According to HSE, chalcopyrite copper gallium disulfide has a volume of 18.9 Å³ per atom. When it is measured, the volume is 18.75 Å³/atom (diffraction).